| formula | symmetry | system | method | remark | result | measured |
|---|---|---|---|---|---|---|
| BaPtGe | P2$_{1}$3 | - | PET-OMat-S (machine-learned potential) | - | energy of formation -0.85 eV per atom | - |
| AsI$_{3}$ | R$\bar{3}$ | under 1.5 GPa | PET-MAD-S 1.6+D3(BJ) (machine-learned potential) | - | volume 33.9 Å³ per atom | AsI3 (R-3) at ambient pressure: volume 40.19 Å³/atom (diffraction) |
| Pb$_{2}$ZrSnO$_{6}$ | Cm | - | DFT (PBEsol) | - | hole mass (harmonic mean over directions) 0.656 m_e; energy relative to the P4mm structure -6.81 meV/atom | - |
| Fe$_{2}$Co$_{3}$Ag$_{3}$ | P4mm | [001] axis strained uniaxially by +0.75% | DFT-LDA | - | density of states within about 0.2 eV of the Fermi level 0.790 states/eV per atom; largest spin moment on one atom 2.735 μB; energy relative to the unstrained cell 0.149 meV/atom; uniaxial stress, positive in tension 0.647 GPa | - |
| HfV$_{3}$N$_{4}$ | R$\bar{3}$m | - | GFN1-xTB (tight binding) | doubtful: it relaxed to a cell whose proportions differ from the given one's by over 8% | shear modulus (Hill average) 83.37 GPa; Young's modulus (Hill average) 217.7 GPa; elastic constant C11 349.7 GPa; elastic constant C12 203.2 GPa; elastic constant C13 82.50 GPa; elastic constant C33 286.5 GPa | - |
| ferroelectric LiNbO3 | R3c | +1% uniaxial strain along [1-100] | DFT (PBE) | - | lattice constant a 5.221 Å; lattice constant c 13.97 Å; density 4.494 g/cm³; mean distance to the nearest neighbour 1.923 Å; shortest distance from O to its first shell of neighbours 1.877 Å; longest distance from O to its first shell of neighbours 2.284 Å | unstrained LiNbO3 (trigonal, R3c): a = 5.15 Å (298 K), density 4.64 g/cm³ (X-ray density) |
| SiGe | R-3m | +1% biaxial strain in the (0001) plane | PBE0@PBE | - | calculated smallest direct gap 1.747 eV | - |
| Ge$_{4}$S$_{4}$Te$_{3}$Se | - | 2D sheet | DFT-LDA | - | mean distance to the nearest neighbour 2.505 Å; height between the outermost atoms 3.274 Å; lattice constant a 6.980 Å; mean distance from the Ge site to its first shell of neighbours 2.531 Å | - |